Computed values

orthorhombic ordered Ba₀.₅Sr₀.₅ZrO₃ (Pmm2) by DFT (r2SCAN) => V/N 14.6 Å³ per atom
rhombohedral GeBi₂S₂Te₂ (R3m) by DFT (LDA) => V/N 25.9 Å³ per atom
monoclinic HfSeTe (P2/m), -1.2% strain applied along the [100] axis by PBE+D3(BJ) => V/N 26.4 Å³ per atom
trigonal Cr₃AuZn₂ (P3̄m1) by DFT (PBEsol) => V/N 14.7 Å³ per atom
tetragonal BaSr₂Hf₃O₉ (P4/mmm) by DFT (PBEsol) => V/N 13.9 Å³ per atom
monoclinic PtNi₃GeSi₃ (Pm), at 8 gigapascals by DFT (PBEsol) => V/N 12.4 Å³ per atom
A15 Zr₃Sn by WC => V/N 21.6 Å³ per atom [experiment: volume = 22.31 Å³/atom (diffraction)]
galena (PbS) (Fm3̄m) by DFT (LDA) => V/N 25.1 Å³ per atom [experiment: volume = 26.06 Å³/atom (250 K, diffraction)]
hexagonal ordered W₀.₅Mo₀.₅S₂ (P6̄m2), +2% strain applied along the [112̄0] axis by PET-OMAD-S+D3(BJ) (machine-learned potential) => V/N 16.6 Å³ per atom
rhombohedral ordered KCl₀.₇₅Br₀.₂₅ (R3̄m), +2% (0001) biaxial strain by PBE+D3 => V/N 34.7 Å³ per atom
rhombohedral FePd (R3̄m), FM by DFT (PBEsol) => V/N 13.2 Å³ per atom
monoclinic SnSSe (C2/m), -2% strain applied along the [010] axis by PET-OMat-S+D3(BJ) (machine-learned potential) => V/N 24.1 Å³ per atom
Hf2ZrSnO8 (Pmm2) by MACE-MPA-0 (machine-learned potential) => V/N 11.5 Å³ per atom
hexagonal MnPtGa (P6₃/mmc), -1% strain applied along the [11̄00] axis by PET-OMat-S (machine-learned potential) => V/N 15.1 Å³ per atom [experiment: unstrained MnPtGa (P63/mmc): volume = 15.08 Å³/atom (diffraction)]
B2 NiAl by revTPSS => V/N 11.7 Å³ per atom [experiment: volume = 11.96 Å³/atom (diffraction)]
cubic NaH (Fm3̄m) by DFT (PBEsol) => V/N 13.8 Å³ per atom [experiment: volume = 14.53 Å³/atom (diffraction)]